First-principles data

| formula | symmetry | case | functional | remark | ionization potential [eV] | experimental value |
|---|---|---|---|---|---|---|
| Bi2Te2Se | No. 166 | 2D sheet, 2-layer | PBE+D3(BJ) | - | 5.07 | - |
| OsSnS(100) surface | No. 31 | 7.6 Å thick film | PBEsol | - | 4.39 | - |
| hexagonal diamond Sn(10-10) surface | No. 194 | 11.9 Å thick hydrogen-passivated film | PBEsol | - | 4.42 | - |
| Cd2SeTe(11-20) surface | No. 156 | 8.9 Å thick film | HSE06@PBE | - | 6.03 | - |
| tetragonal rutile SnO2(100) surface | - | 11.9 Å thick film | PBE+D3 | - | 8.12 | SnO2 (P42/mnm): ionisation energy 7.9 eV |
| Sb8Se6Te3S3 | - | sheet | HSE06 | doubtful | 5.10 | - |
| MgZnSe2 | P3m1 | (11-20) surface, 8.3 Å film | PBE | - | 6.04 | - |
| Sc3Al2N5(001) surface | No. 71 | 7.6 Å thick film | SCAN | - | 3.24 | - |
| wurtzite CdTe | P63mc | (10-10) surface, 16.2 Å film | PBE | - | 5.30 | CdTe (F-43m): ionisation energy 5.8 eV |
| Ga2AlAs2Sb(010) surface | No. 8 | 8.4 Å thick film | LDA | - | 5.05 | - |
| GaSb(110) surface | - | 13.0 Å thick film | PBEsol | - | 4.51 | ionisation energy 4.91 eV ((110) face) |
| InN(10-10) surface | - | 12.4 Å thick film | PBE | - | 5.13 | - |
| RbLaCl4(11-20) surface | No. 166 | 5.1 Å thick film | PBE+D3(BJ) | - | 6.74 | - |
| Si2CGe(010) surface | No. 8 | 3.4 Å thick film | PBEsol+D3(BJ) | - | 4.85 | - |
| LuF3(0001) surface | No. 165 | 3.4 Å thick film | PBEsol | - | 8.55 | - |
| rock-salt NaF(001) surface | - | 11.7 Å thick film | PBE | - | 6.81 | - |
| AlB2N3(100) surface | No. 119 | 5.4 Å thick film | PW91 | - | 5.63 | - |
| 3C-SiC | F-43m | (110) surface, 7.7 Å film, hydrogen-capped | HSE06@PBE | - | 5.70 | - |
| Al4Ga2Se3S3 | - | sheet | HSEsol | - | 6.58 | - |
| theta-Al2O3(100) surface | - | 17.4 Å thick film | r2SCAN | - | 7.18 | - |
| AlPO4(001) surface | No. 4 | 4.5 Å thick film | revPBE+D3(BJ) | - | 8.19 | - |
| Al4GeO8(001) surface | No. 12 | 22.9 Å thick film | PBE | - | 6.58 | - |
| Ga3As2Sb(010) surface | No. 44 | 12.5 Å thick film | AM05 | - | 4.50 | - |
| zinc-blende GaP | F-43m | (110) surface, 21.1 Å film | r2SCAN | - | 5.53 | ionisation energy 5.95 eV ((110) face) |
| CdZnSe2(11-20) surface | No. 156 | 4.1 Å thick film | PBE | - | 6.00 | - |
| WMoO6 | Pm | sheet, 2 layers | LDA | doubtful | 7.96 | - |
| CuPt-ordered In2PAs | R3m | (11-20) surface, 6.3 Å film | PBEsol | - | 5.05 | - |
| zinc-blende GaAs | F-43m | (110) surface, 4.1 Å film | PBE | - | 5.25 | ionisation energy 5.5 eV (zinc blende, single crystal, (110) face, cleaved in UHV) |
| HfZr2S6(10-10) surface | No. 164 | 8.1 Å thick film | rVV10 | - | 6.59 | - |
| h-MgO(0001) surface | - | 10.6 Å thick film | HSE06 | - | 6.68 | MgO (Fm-3m): ionisation energy 9.1 eV (UPS) |
| Ge2AsP | Cm | sheet, 2 layers | LDA | doubtful | 4.94 | - |
| Ta2O5(010) surface | No. 59 | 6.6 Å thick film | PBEsol | - | 5.72 | - |